With r2SCAN+rVV10, from the Fermi surface, we obtain for AlMnTh in Imma, no. 74 a mean plasma frequency of 3.68 eV.
With r2SCAN, harmonic, we obtain for monoclinic rubidium tantalate a lowest optical phonon at Γ (negative if imaginary) by r2SCAN of 44 cm⁻¹, a highest phonon at Γ without the LO shift by r2SCAN of 876 cm⁻¹, a lowest phonon among the waves that double the cell (negative if imaginary) by r2SCAN of -15 cm⁻¹, a most imaginary phonon (negative, or 0 if there is none) by r2SCAN of -15 cm⁻¹ and a top of the phonon spectrum by r2SCAN of 903 cm⁻¹.
Calculations on ZnBeSi2N4 in I-4 with r²SCAN yield a bulk modulus of 224 GPa.
With Boltzmann equation in r2SCAN+U, with Ca's mass set to 200.6, we obtain for Cu2CaO4 in I41/a, no. 88 (temperature: 300, mass of: Ca, mass: 200.6) a share of the lattice thermal conductivity that is tunnelling between modes at 300 K by the Boltzmann equation in r2SCAN+U, with one element's mass changed of 2.48 %, a share of the heat-carrying phonons' scattering that is by four-phonon collisions at 300 K by the Boltzmann equation in r2SCAN+U, with one element's mass changed of 4.2 %, a free path beyond which half of the heat is carried at 300 K by the Boltzmann equation in r2SCAN+U, with one element's mass changed of 133.1 nm, a lattice thermal conductivity along a at 300 K by the Boltzmann equation in r2SCAN+U, with one element's mass changed of 10.06 W/(m K), a lattice thermal conductivity along b at 300 K by the Boltzmann equation in r2SCAN+U, with one element's mass changed of 10.06 W/(m K) and a lattice thermal conductivity along c at 300 K by the Boltzmann equation in r2SCAN+U, with one element's mass changed of 11.97 W/(m K).
With Boltzmann equation in r2SCAN+U, we obtain for WCuO3F2 in P21/m, no. 11 (remark: without scattering by spins) a ratio of the lattice thermal conductivity in r2SCAN+U at 300 K in the best direction to that in the worst of 1.99, a lattice thermal conductivity in r2SCAN+U at 300 K in the worst direction of 2.23 W/(m K) and a mean lattice thermal conductivity at 300 K by the Boltzmann equation in r2SCAN+U of 3.14 W/(m K).
With r2SCAN+rVV10, we obtain for InRb2Ge4As7 in Cm, no. 8 an energy of formation of -0.15 eV per atom.
Calculations on alpha-Cu3V2O8 in P-1 with r2SCAN+U yield a lowest optical vibration at Γ of 64 cm⁻¹.
Calculations on CdBeS2 in Pna21 (gap: HSE06, wavelength: 589, thickness: 500) with r²SCAN yield a theoretical Kane energy of the transition across the least direct gap of 2.37 eV.
Calculations on MoZnSrF7 in P21/c, no. 14 with r²SCAN yield an energy of formation of -3.06 eV per atom.
With Boltzmann equation in the hybrid HSE06, we obtain for MgCu2SiTe4 in I-42m, no. 121 (temperature: 300) a mean lattice thermal conductivity at 300 K by the Boltzmann equation in HSE06 of 5.46 W/(m K), a lattice thermal conductivity in its worst direction at 300 K by the Boltzmann equation in HSE06 of 4.82 W/(m K), a ratio of the best direction's lattice thermal conductivity to the worst's at 300 K by the Boltzmann equation in HSE06 of 1.20, a mean width of the phonons, as a share of their frequency, at 300 K by the Boltzmann equation in HSE06 of 1.27 % and a share of the lattice thermal conductivity that is tunnelling between modes at 300 K by the Boltzmann equation in HSE06 of 1.40 %.
With r²SCAN, we obtain for CaTaN2 in R-3m an energy of formation of -1.43 eV per atom. Experiment gives it a formation enthalpy of -643.7 kJ/mol, or -1.668 eV/atom (powder, high-temperature oxide melt drop solution calorimetry).
With r2SCAN+rVV10, we obtain for the (100) face of In5Se8 in F-43m, no. 216 an ionization potential of 5.89 eV.
Calculations on EuIr4In2Ge4 in I-42m with r²SCAN yield an energy of formation of -0.56 eV per atom.
With r2SCAN, Reuss's bound at 300 K, we obtain for CuBaN in C2/c, no. 15 a Reuss bulk modulus at 300 K by r2SCAN of 54.7 GPa.
Calculations on the (10-1) face of KCOF3 (potassium trifluoromethoxide) in P21/c, no. 14 with r2SCAN+rVV10 yield a surface energy of 0.27 J/m².
With HSE06 with spin-orbit coupling where it matters, over all directions, we obtain for SnGa4Sb2Se in I-42m, no. 121 a mean electron mass of 0.06 electron masses.
Calculations on half-Heusler ZrIrAs in F-43m with r²SCAN yield a lattice thermal conductivity along a at 300 K by the Boltzmann equation in r2SCAN of 12.48 W/(m K), a lattice thermal conductivity along b at 300 K by the Boltzmann equation in r2SCAN of 12.48 W/(m K), a lattice thermal conductivity along c at 300 K by the Boltzmann equation in r2SCAN of 12.48 W/(m K), a free path beyond which half of the heat is carried at 300 K by the Boltzmann equation in r2SCAN of 52.9 nm, a mean lattice thermal conductivity with one isotope of each element at 300 K by the Boltzmann equation in r2SCAN of 12.76 W/(m K) and a share of the heat-carrying phonons' scattering that is by four-phonon collisions at 300 K by the Boltzmann equation in r2SCAN of 4.1 %.
With r2SCAN, with independent particles, we obtain for MnIr2 in Cm a film's extinction coefficient k at 193 nm of 2.22, a film's refractive index n at 193 nm of 1.19 and a thickness for an optical density of 3 at 193 nm of 50 nm.
Calculations on the (010) face of In3MgSc4 in Pmma, no. 51 with r2SCAN+rVV10 yield a surface energy of 1.40 J/m².
With r²SCAN, we obtain for MoYN3 in C2/c, no. 15 a lattice thermal conductivity in its best direction at 300 K by the Boltzmann equation in r2SCAN of 8.60 W/(m K).
Calculations on SnCdRb2Te4 in I-42m, no. 121 with HSE yield a theoretical band gap of 1.59 eV.
With HSE06, of the electrons alone, at long wavelengths, we obtain for TiDyO3Cl in C2/m, no. 12 a birefringence of 0.098 and a refractive index of 2.000.
Calculations on magnesium scandium selenide spinel with a thermal average over PBEsol's bands (fitted to HSE06's) yield an electrons' conductivity mass on HSE06's bands of 0.489 mₑ.
With GGA-PBEsol, we obtain for BaHfB2O6 in R-3c, no. 167 a shear modulus of 35 GPa and a Young's modulus of 94 GPa.